Simulation summary

MoW3 (P2/m, No. 10) was studied in r2SCAN+rVV10, where its calculated bandgap energy equals 0.00 eV. Within MACE-MPA-0+D3(BJ) (machine-learned potential), Cu2InGaO4 (P2/m) is found to have a softest optical mode frequency at q = 0 (negative if unstable) of 77.60 cm^-1. Zn2SnSiO6 (R3, No. 146) (+1.2% biaxial strain in the (0001) plane) was studied in PET-MAD-S 1.6 (machine-learned potential), where its E_strained − E_unstrained equals 4.111 meV/atom and its direction-averaged in-plane stress σip (positive for tension) equals 5.365 GPa. AlGa5P6 (Cm, No. 8) (+2% biaxial strain in the (100) plane, other dimensions held) was studied in GGA-PBE, where its E_strained − E_unstrained equals 9.352 meV/atom and its direction-averaged in-plane stress σip (positive for tension) equals 3.589 GPa. Within HSE, a 2D sheet of Ga2TeSe (+1% biaxial strain in its plane) is found to have a calculated Eg^dir of 2.082 eV. Within WC, a 2D sheet of SnSSe (on the lattice of MoSSe) is found to have a calculated bandgap energy of 0.00 eV. Within GGA-PBEsol, Mo3ZrNb2N6 (P3m1) is found to have a ΔEf of -0.88 eV per atom. Within MACE-MPA-0 (machine-learned potential), HfTaNb4N6 (P3m1, No. 156) is found to have an arithmetic mean of the Voigt and Reuss shear moduli of 165.2 GPa, a Hill-averaged Young's modulus of 432.3 GPa, an elastic constant C11 of 625.5 GPa, an elastic constant C12 of 254.1 GPa, an elastic constant C13 of 223.4 GPa and an elastic constant C33 of 743.6 GPa. Na2NbBiO6 (R3, No. 146) was studied in MACE-MPA-0 (machine-learned potential), where its softest optical mode frequency at q = 0 (negative if unstable) equals 108.3 cm^-1. HfMoN2 (P-3m1) (+0.8% biaxial strain in the (10-10) plane) was studied in GGA-PBE (remark: doubtful: the k-mesh, or the interpolation on it, may be too coarse), where its electronic density of states near the Fermi level (within about 0.2 eV) equals 0.280 states/eV per atom and its Fermi-surface average of vF equals 3.394 10⁵ m/s. Within r2SCAN+rVV10, MgSn2ZnO4 (Imm2) (at 3 GPa) is found to have a mean atomic volume of 15.2 Å^3/atom. Within LDA (VWN), B2 LuIr (Pm-3m) (remark: doubtful: the k-mesh, or the interpolation on it, may be too coarse) is found to have an electronic density of states near the Fermi level (within about 0.2 eV) of 0.210 states/eV per atom and a Fermi-surface average of vF of 2.287 10⁵ m/s. Within r2SCAN+D3(BJ)-ATM, YInAlGaO6 (R3, No. 146) is found to have a mean atomic volume of 10.6 Å^3/atom. TiNbCN (P4/mmm, No. 123) was studied in MACE-MPA-0 (machine-learned potential), where its arithmetic mean of the Voigt and Reuss shear moduli equals 174.3 GPa, its Hill-averaged Young's modulus equals 436.9 GPa, its elastic constant C11 equals 507.3 GPa, its elastic constant C12 equals 255.3 GPa, its elastic constant C13 equals 111.7 GPa and its elastic constant C33 equals 685.5 GPa. In experiments on TiNbCN (alloy, Fm-3m), the Young's modulus is 460 GPa (sound velocity). Within rev-vdW-DF2, GeSi3O8 (Cmmm, No. 65) (-0.8% biaxial strain in the (001) plane) is found to have a mh* (harmonic average over directions) of 1.289 mₑ. Within LDA, Ga2PAs (Pmc2_1, No. 26) (+3.6% uniaxial strain along [010], other dimensions held) is found to have a calculated Eg^dir of 0.244 eV. Experiment gives GaP0.5As0.5 (alloy, F-43m) a smallest direct gap of 2.04 eV (polycrystal, 1e+17 carriers per cm³, 300 K, electroreflectance). Within GGA-PBEsol, Mg5Cd3S8 (P222, No. 16) (-1% uniaxial strain along [100]) is found to have a length of lattice vector a of 5.638 Å, a lattice constant b of 5.749 Å, a c-axis length of 11.50 Å, a crystal density of 3.187 g/cm3, a mean distance to the closest neighbouring atom of 2.458 Å and a shortest bond length from S to its first coordination sphere of 2.442 Å. CdHgS2 (Pmm2, No. 25) (-1% biaxial strain in the (100) plane) was studied in Stillinger-Weber (force field), where its E_strained − E_unstrained equals 1.895 meV/atom and its direction-averaged in-plane stress σip (positive for tension) equals -1.235 GPa. Within r2SCAN+rVV10, MoReS2Te2 (Imm2) (+2.4% biaxial strain in the (001) plane, other dimensions held) is found to have a calculated bandgap energy of 0.00 eV. Within GGA-PBEsol, In4GaAs2Sb3 (Cm, No. 8) (+1.5% biaxial strain in the (100) plane) is found to have a calculated bandgap energy of 0.00 eV. Within GGA-PBEsol, a 2D sheet of NbWS2Se2 (-0.75% biaxial strain in its plane) is found to have an electronic density of states near the Fermi level (within about 0.2 eV) of 0.579 states/eV per atom. In3AlO6 (R3) was studied in GGA-PBE, where its mean atomic volume equals 12.0 Å^3/atom. fcc Co was studied in CHGNet 0.3.0 (machine-learned potential), where its arithmetic mean of the Voigt and Reuss shear moduli equals 45.80 GPa, its Hill-averaged Young's modulus equals 122.0 GPa, its elastic constant C11 equals 146.2 GPa, its elastic constant C12 equals 108.3 GPa, its elastic constant C44 equals 81.53 GPa and its Poisson's ratio νH in the Hill approximation equals 0.332. Experiment gives it a Young's modulus of 199.7 GPa (β (fcc), 298 K), a C11 of 225 GPa (298 K), a C12 of 160 GPa (298 K), a C44 of 92 GPa (298 K) and a Poisson's ratio of 0.337 (β (fcc), 298 K). Experiment gives Co (P63/mmc) a shear modulus of 80 GPa (298 K). Within GGA-PBEsol, BaSe (Fm-3m, No. 225) (on the lattice of BaTe) is found to have a static dielectric constant κ of 24.9. Within PBE0, BiSbTe3 (Cc, No. 9) is found to have a calculated Eg^dir of 1.570 eV. Within r²SCAN, La2ScInO6 (Fm-3m) is found to have an electron effective mass m* of 0.78 mₑ. schiavinatoite (BNbO4) was studied in SevenNet-0 (machine-learned potential), where its ΔEf equals -2.52 eV per atom. Within GGA-PBEsol, BaSrZr2O6 (I-42m) (remark: doubtful) is found to have a mh* (harmonic average over directions) of 2.356 mₑ. Within GGA-PBEsol, TiNbC2 (R-3m) is found to have a length of lattice vector a of 3.096 Å, a c-axis length of 15.13 Å, a crystal density of 6.538 g/cm3 and a mean distance to the closest neighbouring atom of 2.179 Å. PtIr3Si4 (P4mm, No. 99) was studied in GGA-PBE, where its crystal density equals 12.86 g/cm3, its mean distance to the closest neighbouring atom equals 2.430 Å, its length of lattice vector a equals 3.313 Å, its c-axis length equals 10.40 Å and its average of the 10 shortest interatomic distances from the Ir site equals 2.736 Å. Hf3Ni4 (R-3, No. 148) (on the lattice of Ti3Ni4) was studied in GGA-PBE, where its mean distance to the closest neighbouring atom equals 2.458 Å and its average of the 10 shortest interatomic distances from the Hf site equals 2.622 Å. BaPbHf2O6 (Pm, No. 6) was studied in GGA-PBE, where its calculated Eg^dir equals 4.001 eV.